Computed values

We ran LDA on VCuSi in P4/nmm (elements: metals) and found that its energy of the cheapest swap of two unlike atoms is 2.00 eV.
We ran r2SCAN on LiAlC in P63mc and found that its volume is 9.8 Å³/atom.
We ran r2SCAN+rVV10 on LiPd4GeSi in P4/mmm and found that its formation energy is -0.58 eV/atom.
We ran r2SCAN on Mn5SiB2 in I4/mcm (elements: metals) and found that its energy of the cheapest swap of two unlike atoms is 1.58 eV.
We ran r2SCAN+rVV10 on Cu2MgSn3S8 in R-3m and found that its net magnetic moment is 0.00 μB/atom.
We ran r2SCAN on CsHfReN4 in R-3m and found that its net magnetic moment is 0.00 μB/atom.
We ran band alignment in G0W0 (on r2SCAN's bands) on the (100) surface of Ta2Mo2O11 in C2/m and found that its ionisation energy by G0W0 is 9.20 eV and its electron affinity by G0W0 at the most stable face is 6.16 eV.
We ran HSEsol on Cs12Ag6Bi5ICl36 in C2/m and found that its net magnetic moment is 0.00 μB/atom.
We ran r2SCAN+rVV10 on Sc3Zr6Al2Ge6Te in Pmmn and found that its volume is 19.6 Å³/atom.
When the (10-12) facet of ScGaS3 in P31c is calculated with r2SCAN+rVV10 (remark: perhaps lowered by a distortion), the surface energy is 0.81 J/m2.
We ran r2SCAN on Ni6ZnGa3 in P21/m and found that its volume is 11.5 Å³/atom.
When CuSiO3 (R-3) is measured, the volume is 15.50 Å³/atom (diffraction). We ran r2SCAN+U+rVV10 on CuSiO3 in P4/mbm and found that its volume is 13.6 Å³/atom.